compound & symmetry & system & method & remark & result & experimental value \\
\hline
Fe2PdNi9 & P4/mmm & - & PBEsol & - & lattice constant a 3.527 Å; lattice constant c 10.53 Å & - \\
tetragonal Ti$_2$RuZn & No. 123 & Ga$_{\mathrm{Zn}}$, 1 out of 8 & r2SCAN & - & lattice constant a 3.087 Å; lattice constant c 6.231 Å; mean distance from the doped site to its 8 nearest neighbours 2.720 Å; change in volume per atom 0.120 % & - \\
triclinic KAuCdSe$_2$ & No. 2 & - & PBEsol & - & lattice constant a 5.538 Å; lattice constant b 7.122 Å; lattice constant c 7.316 Å & - \\
C54 RuAl$_2$ & - & Nb$_{\mathrm{Ru}}$, 1 out of 8 & r2SCAN & - & lattice constant a 4.755 Å; lattice constant b 8.066 Å; lattice constant c 8.851 Å; mean distance from the doped site to its 10 nearest neighbours 2.719 Å; change in volume per atom 2.909 % & - \\
orthorhombic CaPdBi & No. 62 & - & r2SCAN & - & lattice constant a 7.506 Å; lattice constant b 4.749 Å; lattice constant c 8.147 Å; density 8.131 g/cm³; mean distance to the nearest neighbour 2.926 Å; shortest distance between two atoms 2.762 Å & - \\
TaNbMo6 & P4/mmm & W substituting for Nb, 1 in 4 & r2SCAN & - & lattice constant a 4.495 Å; lattice constant c 6.357 Å; mean distance from the doped site to its 8 nearest neighbours 2.734 Å; change in volume per atom -0.400 % & - \\
monoclinic RbGeBr$_2$I & No. 11 & - & PBEsol & - & lattice constant a 6.246 Å; lattice constant b 7.501 Å; lattice constant c 7.970 Å & - \\
anorpiment (As$_2$S$_3$) & - & - & rVV10 & - & lattice constant a 5.894 Å; lattice constant b 8.786 Å; lattice constant c 10.17 Å & a = 5.758, b = 8.717, c = 10.268 Å (single crystal, single-crystal X-ray diffraction, on the paper's own axes) \\
Au2AgTe4 & C2/c & - & r2SCAN & - & lattice constant a 10.38 Å; lattice constant b 14.32 Å; lattice constant c 7.341 Å & - \\
triclinic PbCdSn$_2$Se$_4$ & No. 2 & - & r2SCAN & - & lattice constant a 4.246 Å; lattice constant b 7.292 Å; lattice constant c 7.409 Å & - \\
orthorhombic LaInPo$_2$ & No. 38 & - & HSE06 & - & lattice constant a 4.758 Å; lattice constant b 4.540 Å; lattice constant c 12.33 Å; density 8.373 g/cm³; mean distance to the nearest neighbour 3.138 Å; shortest distance between two atoms 2.949 Å & - \\
Ag2Cr2SiS6 & C2/m & - & r2SCAN & not the ground state & lattice constant a 5.999 Å; lattice constant b 10.37 Å; lattice constant c 7.196 Å & - \\
monoclinic Ga$_8$Al$_3$ & No. 12 & - & PBEsol & - & lattice constant a 8.902 Å; lattice constant b 3.999 Å; lattice constant c 11.06 Å & - \\
orthorhombic In$_3$GaAs$_2$Sb$_2$ & No. 25 & Sn$_{\mathrm{Sb}}$, 1 out of 8 & r2SCAN & - & lattice constant a 4.381 Å; lattice constant b 8.824 Å; lattice constant c 6.251 Å; mean distance from the doped site to its 4 nearest neighbours 2.723 Å; change in volume per atom -0.038 % & - \\
zinc-blende InAs & F-43m & Au substituting for In, 1 in 16 & r2SCAN & - & lattice constant a 6.094 Å; mean distance from the doped site to its 4 nearest neighbours 2.517 Å; change in volume per atom -0.637 % & - \\
rhombohedral ordered In$_{0.5}$Al$_{0.5}$Se & No. 160 & - & PBEsol & - & lattice constant a 3.713 Å; lattice constant c 22.68 Å & - \\
Zr2S3Se & C2/m & Te substituting for Se, 1 in 6 & r2SCAN+D3(BJ) & - & lattice constant a 15.99 Å; lattice constant b 3.716 Å; lattice constant c 12.56 Å; mean distance from the doped site to its 3 nearest neighbours 2.896 Å; change in volume per atom 1.469 % & - \\
Cu3SbSe4 & I-42m & - & r2SCAN & - & lattice constant a 5.662 Å; lattice constant c 11.30 Å & a = 5.654 Å \\
hexagonal GaN & - & - & r2SCAN & - & lattice constant a 3.188 Å; lattice constant c 5.193 Å & a = 3.189, c = 5.186 Å (hexagonal) \\
Sn5O6 & P21/c & - & r2SCAN+rVV10 & - & lattice constant a 13.53 Å; lattice constant b 4.842 Å; lattice constant c 5.769 Å & - \\
Bi2Sb2STe5 & P-1 & P substituting for Sb, 1 in 6 & rVV10 & - & lattice constant a 4.357 Å; lattice constant b 7.506 Å; lattice constant c 10.53 Å; mean distance from the doped site to its 6 nearest neighbours 3.055 Å; change in volume per atom -0.698 % & - \\
MnAl12 & Im-3 & Sn substituting for Al, 1 in 24 & r2SCAN & - & lattice constant a 7.474 Å; mean distance from the doped site to its 11 nearest neighbours 2.861 Å; change in volume per atom 2.230 % & - \\
zircon-type HfSiO$_4$ & - & - & HSE06 & - & lattice constant a 6.560 Å; lattice constant c 5.946 Å; density 7.024 g/cm³; mean distance to the nearest neighbour 1.703 Å; mean distance from Si to its 4 nearest neighbours 1.621 Å & a = 6.572, c = 5.963 Å (hafnon (zircon type), synthetic), density = 6.97 g/cm³ (zircon type (hafnon), synthetic) \\
monoclinic Cd$_3$Zn$_3$Se$_5$Te & No. 8 & In$_{\mathrm{Cd}}$ (site 2 of 3), 1 out of 9 & r2SCAN & - & lattice constant a 14.15 Å; lattice constant b 4.234 Å; lattice constant c 11.97 Å; mean distance from the doped site to its 4 nearest neighbours 2.730 Å; change in volume per atom 1.120 % & - \\